Calculated properties

Crystal; Symmetry; Functional; Mean atomic volume [Å³/atom]; expt.
La6As2SbBi3; C2/m; r2SCAN; 34; -
tetragonal Cs3H2F; I4/mmm; HSE06; 31; -
tetragonal SrSiSO2; P4/mmm; SevenNet-l3i5 (machine-learned potential); 14; -
orthorhombic GeO2; Pna21; PBEsol; 16; GeO2 (P42/mnm): volume = 9.26 Å³/atom (diffraction)